{"compound": "SrAlSiN₃", "space_group": "Cc", "system": "temperature: 300", "method": "DFT-r2SCAN", "lattice contribution to the thermal conductivity at 300 K, maximized over direction (Boltzmann equation, r2SCAN functional) [W/m-K]": 20.98, "r2SCAN-BTE orientationally averaged lattice thermal conductivity at 300 K in the isotopically pure limit [W/m-K]": 18.48, "four-phonon contribution to the total scattering rate of heat-carrying phonons at 300 K (BTE, r2SCAN) [%]": 5.1, "phonon mean free path at 50% cumulative lattice thermal conductivity at 300 K (BTE, r2SCAN) [nm]": 277.1, "r2SCAN phonon thermal conductivity in the a direction at 300 K from Boltzmann transport theory [W/m-K]": 18.09, "lattice thermal conductivity along the b axis at 300 K (BTE, r2SCAN) [W/m-K]": 16.40}
{"compound": "K₂Cu₃Ge₅O₁₄", "space_group": "P-1", "method": "Meep, on r²SCAN+U with the gap of HSE06", "wire-grid polarizer extinction ratio at 193 nm [dB]": 8.4, "wire grid polarizer transmission (193 nm) [%]": 58}
{"compound": "GaNbO₄ (gallium niobate)", "space_group": "C2/m", "method": "DFT-HSE06", "theoretical smallest valence-to-conduction band separation at the same k-point [eV]": 5.53, "theoretical electronic band gap Eg with SOC included [eV]": 5.22, "density [g/cm^3]": 5.07, "energy above the convex hull of competing phases [meV per atom]": -14}
{"compound": "NaEuIrH6", "space_group": "F-43m", "method": "DFT-r2SCAN", "largest atomic magnetic moment [μB]": 6.75, "magnetisation μ0M [T]": 0.82, "min(E_non-FM) − EFM [meV per magnetic atom]": 3}
{"compound": "NaAs", "space_group": "P2₁/c", "method": "r²SCAN+rVV10", "magnetic moment [μB per atom]": 0.0}
{"compound": "CdGa₄As₄S", "space_group": "R3m", "method": "derived from AMSET without the carriers' screening of phonons (r²SCAN's bands fitted to HSE06's, with spin-orbit coupling), and from the phonons' Boltzmann equation (r²SCAN+rVV10)", "maximum p-type thermoelectric figure of merit at 600 K (κL scaled from 300 K)": 0.091}
{"compound": "Ca3AlAs3", "space_group": "Pnma", "method": "DFT-HSE06", "BTE-calculated a-axis lattice thermal conductivity κL at T = 300 K at the HSE06 level [W/m-K]": 1.70, "lattice thermal conductivity κb at 300 K from HSE06 BTE calculations [W/m-K]": 3.49, "c-axis lattice thermal conductivity at 300 K from the Boltzmann transport equation with HSE06 [W/m-K]": 1.45, "thermal-conductivity-weighted median phonon mean free path at 300 K from HSE06 BTE calculations [nm]": 14.8, "isotopically pure mean κL at 300 K (HSE06, BTE) [W/m-K]": 2.23, "HSE06-BTE ratio of four-phonon to total scattering for heat-conducting modes at T = 300 K [%]": 6.0}
{"compound": "Ba₄AlSi₃", "space_group": "Amm2", "method": "DFT-r2SCAN", "ΔHf [eV atom⁻¹]": -0.5}
{"compound": "Sc5GeSe5", "space_group": "C2/m", "system": "(010) surface", "method": "DFT-r2SCAN", "E_vac − EF [eV]": 3.8}
{"compound": "Ho4RhIn", "space_group": "F-43m", "method": "DFT-r2SCAN", "remark": "4f moments left out", "magnetic moment [μB per atom]": 0.0}
{"compound": "Na₅Ca₃Sb₂O₁₀", "space_group": "P1", "method": "r²SCAN+U", "atomic volume [A^3/atom]": 13}
{"compound": "Ce3Te4", "space_group": "I-43d", "observed": "ordered moment 0.66 μB (for Ce, 1.5 K, neutron powder diffraction)", "method": "DFT-r2SCAN", "remark": "the magnetic order is undecided", "largest atomic magnetic moment [μB]": 1.23, "magnetisation μ0M [T]": 0.20, "magnitude of the spin polarization at the Fermi level [%]": 98, "min(E_non-FM) − EFM [meV per magnetic atom]": 14}